First-principles data

[PBEsol] Bi2AsTe [No. 166], (10-10) facet, 7.8 Å film (remark: doubtful): density of states within about 0.2 eV of the Fermi energy = 0.470 states/eV per atom
[WC] ZrRhCuIn [No. 216], (110) facet, 6.8 Å film (remark: doubtful: it includes the strain energy of another functional's geometry): surface energy per unit area = 1.74 J m-2
[r2SCAN] In2SbBi [No. 122], (110) facet, 7.0 Å film: IP = 4.55 eV
[PET-MAD-S 1.6 (machine-learned potential)] Sr2PdNi3Ge4 [No. 21], aluminum on the germanium site (site 1 of 3), 1 in 12: energy of substitution = 0.09 eV
[r2SCAN] Zr2Sn3S5Se5 [No. 8], 2D sheet, 2 layers: conduction band minimum below the vacuum level = 5.94 eV
[HSE06] ScTi3 [Pmmn], (001) surface, 15.7 Å film: electron work function = 3.37 eV
[PBEsol] eulytine (bismuth orthosilicate), silver on the silicon site, 1 in 6: M_tot per cell = 1 Bohr magnetons, maximum site-projected spin moment = 0.076 Bohr magnetons
[PET-OMat-S (machine-learned potential)] MoW2Mn6Si3 [No. 12]: bulk modulus B_0 = 267 GPa
[HSE06] RbCaCO3F [No. 187]: cell volume per atom = 15.2 Å³ per atom; vs measured: RbCaCO3F (P-62m): volume = 15.51 Å³/atom (293 K, diffraction)
[r2SCAN] NbFe8Al3 [P3m1], Cd substituting for Al (next to 3 Al, 12 Fe and 1 Nb), 1 in 9: a-axis lattice constant = 4.820 angstrom, c = 7.811 angstrom, avg. dopant–NN distance (16 neighbors) = 2.872 angstrom, ΔV_atom/V_atom = 1.304 %
[r2SCAN] ordered W2.5Mo2.5Ge3 [No. 1], neutral tungsten antisite on the molybdenum site (6-fold site), 32-atom cell: density of states within about 0.4 eV of the Fermi energy = 0.603 states/eV per atom
[r2SCAN] LaSc2Ga2 [I4/mmm]: a-axis lattice constant = 4.439 angstrom, c = 12.29 angstrom, density ρ = 5.052 g cm⁻³, mean NN distance = 2.830 angstrom, closest atom–atom distance = 2.520 angstrom
[r2SCAN] Ni6AuZn5 [No. 10], neutral gold antisite on the nickel site (next to 2 Au, 4 Ni and 6 Zn), 24-atom cell, from the pure elements: defect formation enthalpy ΔH_f = 0.53 eV
[r²SCAN+rVV10] MAX-phase niobium gallium carbide, mercury on the gallium site, 1 in 8: density of states within about 0.4 eV of the Fermi energy = 0.390 states/eV per atom
[MVS] VIrRh2 [No. 123]: density of states within about 0.4 eV of the Fermi energy = 0.674 states/eV per atom
[rSCAN] Al2BP2As [No. 119], (100) facet, 9.1 Å film: conduction band minimum below the vacuum level = 5.11 eV
[r²SCAN-L] CaSc4Ga5 [No. 123], (110) facet, 4.8 Å film: electron work function = 3.52 eV
[r²SCAN+D3(BJ)] In2Al5P2As5 [R3m], Si substituting for As (site 1 of 5), 1 in 20: theoretical largest E_g near the Fermi energy = 1.306 eV, theoretical E_LUMO − E_HOMO = 0.000 eV
[PBEsol+SOC] Pu2Pd2In [No. 127], (100) facet, 11.1 Å film (remark: not the ground state): surface energy per unit area = 1.47 J m-2
[HSE06+D3] TiSnPtS4Se2 [Cm]: energy relative to the composition-weighted average of Sn2PtS4Se2 and Ti2PtS4Se2 in their Cm forms = 15.00 meV/atom
[optB86b-vdW] WNi3 [I4/mmm], (100) surface, 8.9 Å film: density of states within about 0.2 eV of the Fermi energy = 0.855 states/eV per atom
[r2SCAN] Sr10Bi4O3 [No. 139], neutral bismuth antisite on the strontium site (site 2 of 4), 34-atom cell, from the pure elements (remark: doubtful): defect formation enthalpy ΔH_f = -0.59 eV
[PBEsol] NbVMo2B4 [Amm2], (010) surface, 7.9 Å film: electron work function = 4.31 eV
[HSE06+D3(BJ)] tetradymite (Bi2Te2S), silicon on the sulfur site, 25% Si: theoretical largest E_g near the Fermi energy = 0.290 eV; vs measured: undoped Bi2Te2S (R-3m): band gap = 0.22 eV (polycrystal, from the Seebeck coefficient against temperature)